Simulation summary

B3LYP run on orthorhombic BiSeI (bismuth selenoiodide) in Pnma (remark: it relaxed far from the starting structure) finished: calculated bandgap = 2.65 eV; vs experiment: optical gap 1.32 eV (light polarised E perpendicular to c)
HSE run on Ruddlesden-Popper Ba3Zr2S7 in P42/mnm, structure from r2SCAN with the rVV10 vdW correction finished: calculated bandgap = 1.58 eV; vs experiment: band gap 1.28 eV (single crystal, 295 K, photoluminescence peak)
an optimally tuned hybrid with spin-orbit coupling run on Ba2ZnV2O8 in P21/c, on the r2SCAN structure finished: calculated bandgap = 5.95 eV
CAM-B3LYP run on orthorhombic lanthanum indate, at the r2SCAN geometry finished: calculated bandgap = 7.33 eV
vdW-DF3-opt2 run on orthorhombic Ba2SmInTe5 in Cmc21 (remark: 4f levels left out) finished: calculated bandgap = 0.54 eV
evGW0 run on orthorhombic Sb2Se3 in Pnma, on the r2SCAN+rVV10 structure finished: calculated bandgap = 1.49 eV; vs experiment: band gap 1.2 eV (orthorhombic)
HSE06 with spin-orbit coupling run on Cs2AgSbCl6 double perovskite in Fm-3m, on the r2SCAN+rVV10 structure finished: calculated bandgap = 2.10 eV
HSE06+D3 run on NaBaP3O9 in P212121 finished: calculated bandgap = 7.63 eV
an optimally tuned hybrid with spin-orbit coupling run on monoclinic NaAsS2 in P21/c, at the r2SCAN geometry finished: calculated bandgap = 2.62 eV; vs experiment: band gap 2.23 eV
G0W0@PBE run on RbBiGeS4 in P21/c, on the r2SCAN+rVV10 structure finished: calculated bandgap = 2.78 eV; vs experiment: RbBiGeS4 (monoclinic): band gap 2.23 eV
r2SCANh run on hexagonal La3CuGeSe7 in P63, structure from r2SCAN with the rVV10 vdW correction finished: calculated bandgap = 2.13 eV; vs experiment: band gap 2.0 eV (hexagonal, approximate value)
optB86b-vdW run on monoclinic In4(P2S6)3 in P21/c finished: calculated bandgap = 1.44 eV